First-principles data

Task: estimate the HSE06 hybrid DFT result for Na2ZnO2 (space group P21/c).
Answer: theoretical lowest direct bandgap 3.12 eV

Q: What does HSE06 hybrid DFT give for Ag2HgSiSe4 (space group I-42m)?
A: The theoretical lowest direct bandgap is 0.99 eV, the theoretical density is 6.07 g/cm³ and the energy relative to competing phases is 5 meV atom⁻¹.

Q: What does HSE06 hybrid DFT give for Li2CaSiO4 (space group I-42m)?
A: The theoretical lowest direct bandgap is 7.80 eV.

Task: estimate the HSE06 hybrid DFT result for Ag2SiS3 (space group P21/c).
Answer: theoretical lowest direct bandgap 2.72 eV and theoretical band gap with SOC 2.51 eV

Task: estimate the HSE06 hybrid DFT result for Y4Zr3O12 (space group P-1).
Answer: theoretical lowest direct bandgap 5.96 eV

Q: What does HSE06 hybrid DFT give for NiVO4 (space group C2/m)?
A: The theoretical lowest direct bandgap is 1.63 eV.

Task: estimate the HSE06 hybrid DFT result for NaGaTe2 (space group I4/mcm).
Answer: theoretical lowest direct bandgap 1.03 eV

Task: estimate the HSE06 hybrid DFT result for CsH2AsO4 (space group Fdd2).
Answer: theoretical lowest direct bandgap 6.14 eV

Q: What does r²SCAN0 give for RbBaP3O9·3H2O (space group P-1)?
A: The theoretical lowest direct bandgap is 8.27 eV, the theoretical density is 2.97 g/cm³ and the energy relative to competing phases is 42 meV atom⁻¹.

Q: What does HSE06 hybrid DFT give for Li2HgSnSe4 (space group I-42m)?
A: The theoretical lowest direct bandgap is 1.75 eV and the theoretical band gap with SOC is 1.62 eV.
In experiments on Li2HgSnSe4 (Pmn21), the band gap is 1.93 eV (single crystal).

Task: estimate the HSE06 hybrid DFT result for Cr7(PO4)6 (space group P-1).
Answer: theoretical lowest direct bandgap 2.26 eV, theoretical density 3.83 g/cm³ and energy relative to competing phases 6 meV atom⁻¹

Q: What does HSE06 hybrid DFT give for Sb6O13 (space group Cm)?
A: The theoretical lowest direct bandgap is 3.32 eV.

Q: What does HSE06 hybrid DFT give for ZrNF (space group R-3m)?
A: The theoretical lowest direct bandgap is 3.41 eV.

Q: What does HSE06 hybrid DFT give for NaScHfO4 (space group Pmc21)?
A: The theoretical lowest direct bandgap is 5.83 eV.

Q: What does HSE06 hybrid DFT give for NaSbI4 (space group C2/m)?
A: The theoretical lowest direct bandgap is 2.17 eV.

Task: estimate the HSE06 hybrid DFT result for Ruddlesden-Popper Ba2PbO4.
Answer: theoretical lowest direct bandgap 3.17 eV and theoretical band gap with SOC 2.46 eV
In the lab, it shows a band gap of 1.7 eV (tetragonal, powder).

Q: What does HSE06 hybrid DFT give for YAlCO (space group R-3m)?
A: The theoretical lowest direct bandgap is 1.96 eV.

Q: What does r²SCAN+U give for Tl2Fe(SO4)2·6H2O Tutton salt?
A: The theoretical lowest direct bandgap is 3.34 eV.

Q: What does r²SCAN+U+rVV10 give for Magnéli phase V4O7?
A: The theoretical lowest direct bandgap is 0.39 eV.
Experiment gives it a band gap of 0.15 eV.

Task: estimate the HSE06 hybrid DFT result for Cu2CdSnTe2S2 (space group C2).
Answer: theoretical lowest direct bandgap 0.89 eV and theoretical band gap with SOC 0.79 eV

Task: estimate the HSE06 hybrid DFT result for AlAsO3 (space group Pnma).
Answer: theoretical lowest direct bandgap 5.00 eV, theoretical density 5.08 g/cm³ and energy relative to competing phases 277 meV atom⁻¹

Q: What does HSE06 hybrid DFT give for Ca3SbP (space group Pm-3m)?
A: The theoretical lowest direct bandgap is 1.22 eV.

Task: estimate the HSE06 hybrid DFT result for Cs2SiO2S (space group C2/m).
Answer: theoretical lowest direct bandgap 4.76 eV

Q: What does HSE06 hybrid DFT give for orthorhombic KMgCl3?
A: The theoretical lowest direct bandgap is 6.13 eV.